β-tungsten monoboride, +2.4% (001) biaxial strain / HSE03 / volume per atom 10.6 Å³ per atom; vs experiment: unstrained WB (I41/amd): volume = 10.27 Å³/atom (diffraction)
monoclinic Al2CuIS3 [Cm] / r2SCAN meta-GGA / volume per atom 22.4 Å³ per atom
monoclinic Ru-Cu-Ir-Co compound Ru6Cu2IrCo6 [Cm], under uniaxial strain of -0.8% in the [001] direction / r2SCAN meta-GGA (remark: not the ground state) / volume per atom 12.6 Å³ per atom
orthorhombic Fe-Mn compound Fe7Mn [Pmmm] / PET-OMat-S (machine-learned potential) / volume per atom 11.3 Å³ per atom
tetragonal CdGeRb2Se4 [I-4] / DFT (PBEsol) / volume per atom 31.5 Å³ per atom
orthorhombic U-Rh-Ga compound URh2Ga2 [Fmmm] / MACE-MPA-0 (machine-learned potential) / volume per atom 18.0 Å³ per atom
ZnS [P63mc], at 10 GPa / r2SCAN meta-GGA / volume per atom 17.7 Å³ per atom; vs experiment: ZnS (4-layer polytype, P63mc) at ambient pressure: volume = 19.81 Å³/atom (diffraction)
monoclinic C6Ge6Si3Sn [Pm], +1% (001) biaxial strain / PET-OMat-S (machine-learned potential) / volume per atom 14.6 Å³ per atom
tetragonal Ta-Ti compound Ta4Ti5 [I4/mmm] / PET-OMAD-S (machine-learned potential) / volume per atom 16.9 Å³ per atom
Ni2CuPb [Pmmn] / mBEEF / volume per atom 13.6 Å³ per atom
tetragonal Br5ClCs2Hf [I4mm] / r2SCAN meta-GGA / volume per atom 35.9 Å³ per atom
C54 TiGe2 [Fddd], -0.5% biaxial strain in the (010) plane / rVV10+SOC / volume per atom 16.4 Å³ per atom; vs experiment: unstrained TiGe2 (Fddd): volume = 15.97 Å³/atom (diffraction)
monoclinic titanium vanadium nitride Ti3V2N4 [C2/m], external pressure of 12 GPa / SOGGA / volume per atom 9.3 Å³ per atom
rhombohedral tungsten vanadium chromium nitride W3VCrN5 [R3m], external pressure of 4.5 GPa / PET-OMat-S (machine-learned potential) (remark: not the ground state) / volume per atom 9.6 Å³ per atom
orthorhombic scandium nickel telluride Sc7Ni2Te2 [Imm2] / HSE06 hybrid DFT / volume per atom 21.5 Å³ per atom
monoclinic CdPb3SeTe3 [Cm], external pressure of 6 GPa / r2SCAN meta-GGA / volume per atom 28.7 Å³ per atom
orthorhombic Al4InNP4 [Imm2] / SOGGA11 / volume per atom 19.1 Å³ per atom
tetragonal sodium lithium zinc telluride NaLiZnTe2 [I-4m2] / r2SCAN meta-GGA / volume per atom 26.7 Å³ per atom
hexagonal zirconium aluminum carbide Zr5AlC2 [P-6m2] / DFT (PBEsol) / volume per atom 17.5 Å³ per atom
orthorhombic CV2 / DFT (PBEsol) / volume per atom 10.6 Å³ per atom; vs experiment: volume = 10.99 Å³/atom (diffraction)
tetragonal Ca-Cu-Al-Sn compound Ca2Cu3AlSn4 [P-4m2] / r2SCAN meta-GGA / volume per atom 21.5 Å³ per atom
trigonal CuP2Se6Y [P-31c] / r2SCAN+D3(BJ) / volume per atom 24.4 Å³ per atom
trigonal sodium lithium actinium phosphide NaLi2AcP2 [P-3m1] / HSE06 hybrid DFT / volume per atom 20.1 Å³ per atom
monoclinic C15H7Cl2N4O2 [P2_1/c], external pressure of 2 GPa / rVV10 / volume per atom 10.4 Å³ per atom; vs experiment: C15H7Cl2N4O2 (P21/c) at ambient pressure: volume = 11.85 Å³/atom (293 K, diffraction)